{"formula": "Ir2GdP", "sg": "P6_222, #180", "xc": "r2SCAN", "volume [Å³/atom]": 18}
{"formula": "Hf2TlTe4", "sg": "R3m, #160", "xc": "r²SCAN+rVV10", "exfoliation energy [meV/Å²]": 20.2}
{"formula": "BiB3O6", "sg": "P-3, #147", "case": "without spin polarization", "xc": "r2SCAN", "volume [Å³/atom]": 12, "measured": "BiB3O6 (C2): volume 11.13 Å³/atom (diffraction)"}
{"formula": "Be3Cr", "sg": "Pm-3m, #221", "xc": "PBE", "volume [Å³/atom]": 9}
{"formula": "Ba2MnFeO6", "sg": "Amm2", "xc": "r²SCAN+U", "magnetic moment [μB/atom]": 0.0}
{"formula": "oxygen-bridged dimer H3C–Si–O–Si(NH)–NH2", "xc": "Quantum ESPRESSO (PBE, equivalent core)", "Si 2p shift of the left atom [eV]": 1.36, "Si 2p shift of the right atom [eV]": 1.88}
{"formula": "Cu2O with N impurities at 10^17 cm⁻³, grown at 630 °C under conditions corresponding to 0 on a scale from anion-poor (0) to anion-rich (1)", "xc": "VASP (PBEsol)", "acceptor level [eV]": 0.145, "log10 of the compensating charge per cm³": 13.56}
{"formula": "TlBiCl6", "sg": "C2/m", "case": "(201) surface", "xc": "vdW-DF3-opt2", "surface energy [J/m2]": 0.2}
{"formula": "TcScSi", "sg": "Pnma, #62", "xc": "r2SCAN", "calculated band gap [eV]": 0.0}
{"formula": "TcThSi", "sg": "Pnma, #62", "case": "(101) surface", "xc": "RPBE", "adsorption energy of whole N2 in RPBE [eV]": -0.89}
{"formula": "NaTaB2O6", "sg": "R-3, #148", "xc": "HSE06", "calculated band gap [eV]": 5.7}
{"formula": "tetragonal Na3PS4", "sg": "P-421c", "case": "ion: Na, by: vacancy, directions: 1", "xc": "r²SCAN (on a learned potential's structures, which DFT didn't relax again where its forces were small, with any size correction from that potential's own relaxations)", "migration barrier for Na by vacancies [eV]": 0.02}